First-principles data

wurtzite CdTe (space group P63mc), -2% biaxial strain in the (0001) plane by LDA -> average volume per atom 32.7 Å3/atom; vs lab value: unstrained CdTe (F-43m): volume = 34.01 Å³/atom (diffraction)
Cd5S6Zn (space group P3m1), ε_biax = +0.5% in the (0001) plane by Stillinger-Weber (force field) -> E(ε) − E(0) 0.556 meV/atom, direction-averaged in-plane stress σip (positive for tension) 0.727 GPa
δ1-molybdenum mononitride, -1% axial strain in the [1-100] direction by LDA -> N(E) within ~0.2 eV of EF 0.521 states/eV per atom, Fermi velocity averaged over the Fermi surface 6.526 10⁵ m/s, E(ε) − E(0) 1.755 meV/atom, axial stress under uniaxial loading (tensile positive) -5.924 GPa
As2H2Ni2O10Pb (space group C2/m) by PET-OMat-S (machine-learned potential) (remark: not the ground state) -> G_Hill 35.38 GPa, polycrystalline Young's modulus (Hill) 92.00 GPa, Poisson's ratio νH in the Hill approximation 0.300, longitudinal sound speed in the polycrystalline material 4.785 km/s, polycrystalline transverse sound velocity 2.558 km/s, Debye temperature derived from elastic moduli 376.9 K
BiO2Tb2 (space group I4/mmm), ε_biax = +3% in the (100) plane by WC -> N(E) within ~0.2 eV of EF 2.335 states/eV per atom, electron spin polarization in an energy window around EF -94.52 %, max. atomic spin moment ms 5.827 μB
BaIrO4Sr (space group I4mm) by r2SCAN -> theoretical VBM–CBM gap 0.00 eV
Al2InSb3 (space group P3m1), at a pressure of 4.5 GPa by PBEsol -> lowest Γ-point phonon frequency excluding acoustic modes (imaginary reported as negative) 25.63 cm^-1
Au2Sc (space group I4/mmm) by PBEsol -> formation energy -0.85 eV per atom; vs lab value: formation enthalpy = -250.2 kJ/mol (high-temperature direct synthesis calorimetry)
WN2 (tungsten dinitride) (space group P63/mmc) by r2SCAN -> G_Hill 240.9 GPa, polycrystalline Young's modulus (Hill) 598.5 GPa, C11 618.6 GPa, C12 207.4 GPa, C13 220.5 GPa
ordered Cd0.2Zn0.8S (space group R3m), +2% axial strain in the [0001] direction by PBEsol -> strain averaged over the two transverse directions -0.530 %
IrAgGa6 (space group P-6m2) by PBEsol -> theoretical VBM–CBM gap 0.00 eV
ordered Ge0.5Si0.5N (space group P3m1) by PBE+D3(BJ) -> formation energy -0.51 eV per atom
ordered In0.5Ga0.5P0.5As0.5 (space group R3m), ε_biax = +0.5% in the (0001) plane by GFN1-xTB (tight binding) -> average volume per atom 24.6 Å3/atom
B32 lithium aluminide, ε_biax = -0.75% in the (001) plane by revPBE -> N(E) within ~0.2 eV of EF 0.182 states/eV per atom, Fermi velocity averaged over the Fermi surface 5.531 10⁵ m/s, E(ε) − E(0) 0.369 meV/atom, direction-averaged in-plane stress σip (positive for tension) -0.547 GPa
cubic strontium titanium oxide (space group Pm-3m), ε_biax = +1.6% in the (001) plane by PBE -> density ρ 4.867 g/cm³, nearest-neighbor distance averaged over all atoms 2.141 Å, smallest first-neighbour distance of oxygen 1.952 Å, longest O–X distance (X = first-shell neighbor) 2.002 Å, strain along the (001) plane normal -0.944 %; vs lab value: unstrained SrTiO3 (Pm-3m): density = 5.11 g/cm³ (theoretical full density)
AgCo3 (space group Pmmm), in the FeCo3 lattice by PBEsol -> theoretical VBM–CBM gap 0.00 eV
MgNi4S6 (space group R-3) by PET-OMat-S (machine-learned potential) -> C44 25.75 GPa, Poisson's ratio νH in the Hill approximation 0.370, longitudinal sound speed in the polycrystalline material 5.602 km/s, polycrystalline transverse sound velocity 2.543 km/s, Debye temperature derived from elastic moduli 347.6 K
ordered Ta0.5Nb0.5Sb (space group Imm2) by MACE-MPA-0 (machine-learned potential) (remark: without LO-TO splitting) -> top zone-centre optical mode 211 cm^-1
HfSe2 (hafnium(IV) selenide) (space group P21/c) by PET-MAD-S 1.6 (machine-learned potential) (remark: doubtful: it includes the strain energy of another functional's geometry) -> formation energy -1.39 eV per atom
WZ indium(III) arsenide, +1% axial strain in the [1-100] direction by PBE -> average volume per atom 29.8 Å3/atom; vs lab value: unstrained InAs (F-43m): volume = 27.79 Å³/atom (diffraction)
In3GaS6 (space group R3) by PBE -> lattice parameter along the a axis 6.552 Å, c-axis length 17.61 Å, density ρ 4.617 g/cm³, nearest-neighbor distance averaged over all atoms 2.525 Å, smallest first-neighbour distance of gallium 2.449 Å, longest Ga–X distance (X = first-shell neighbor) 2.584 Å
ordered Si0.5Ge0.5 (space group R-3m), ε_biax = +1% in the (0001) plane by PBEsol -> E(ε) − E(0) 2.531 meV/atom, direction-averaged in-plane stress σip (positive for tension) 1.869 GPa
GeHfO4 (space group P21/m), under uniaxial strain of +3% in the [100] direction, other dimensions fixed by SevenNet-l3i5 (machine-learned potential) (remark: doubtful) -> E(ε) − E(0) 9.193 meV/atom, axial stress under uniaxial loading (tensile positive) 5.396 GPa
CoCu2Pd3Sn6 (space group P-3m1), -3% axial strain in the [0001] direction by PBEsol -> strain averaged over the two transverse directions 1.016 %
MnPd2 (space group Pnma), +1% biaxial strain in the (001) plane by MACE-MPA-0 (machine-learned potential) -> average volume per atom 15.5 Å3/atom
ordered Sn1.5Ge0.5SiN4 (space group Pm) by mBJ+SOC -> theoretical VBM–CBM gap 2.40 eV
CuZr (space group Cm) by PBE -> N(E) within ~0.2 eV of EF 1.032 states/eV per atom
GaSe (gallium(II) selenide), isolated sheet by AM05 -> lowest Γ-point phonon frequency excluding acoustic modes (imaginary reported as negative) 51.81 cm^-1
Ag2CdPb (space group Fm-3m) by PBE -> formation energy 0.08 eV per atom
AlLu2O6Sc (space group I4/m) by PBEsol -> lattice parameter along the a axis 5.353 Å, c-axis length 7.582 Å, density ρ 7.916 g/cm³, nearest-neighbor distance averaged over all atoms 1.964 Å
O5SnW (space group Pm) by PET-OMat-S (machine-learned potential) -> lowest Γ-point phonon frequency excluding acoustic modes (imaginary reported as negative) 51.01 cm^-1
Co2NiRuSi8 (space group Pmm2) by PBEsol (remark: doubtful: it includes the strain energy of another functional's geometry) -> formation energy -0.47 eV per atom